DFT results

compound & space group & system & lab value & functional & remark & result \\
\hline
B$_2$Mo$_3$ & P4/mbm, tetragonal & - & - & AM05 & - & ΔH$_f$ -0.45 eV per atom \\
NaRhS$_2$ & P-3m1, trigonal & +2% strain applied along the [11-20] axis & - & DFT-r2SCAN & - & theoretical minimum direct energy gap 1.330 eV \\
MgO$_4$W & P2$_1$/c, monoclinic & - & MgO4W (P2/c): volume 10.98 Å³/atom (diffraction) & DFT-r2SCAN & - & volume per atom 26.9 Å^3/atom \\
CdMgS$_5$Zn$_3$ & R3m, rhombohedral & - & - & DFT-PBEsol & - & electron effective mass 0.17 m_0 \\
FrLiCuPo2 & I-4m2 & - & - & DFT-HSE06 & - & density of electronic states g(E) within roughly 0.4 eV on either side of the Fermi level 0.356 states/eV per atom \\
L12 GeMn$_3$ & Pm-3m, cubic & -1.2% strain applied along the [001] axis & - & DFT-HSE06 & doubtful & volume per atom 16.7 Å^3/atom \\
Mg$_2$SeTe$_3$Zn$_2$ & Cm, monoclinic & lattice parameters set to Mg$_2$Zn$_2$STe$_3$ values & - & DFT-HSE06 & - & theoretical band gap 2.32 eV \\
Al3NPSb & P3m1 & on the lattice of Ga3NPSb & - & DFT-r2SCAN & doubtful & density of electronic states g(E) within roughly 0.2 eV on either side of the Fermi level 0.141 states/eV per atom; Drude plasma frequency for light polarized along c 1.519 eV \\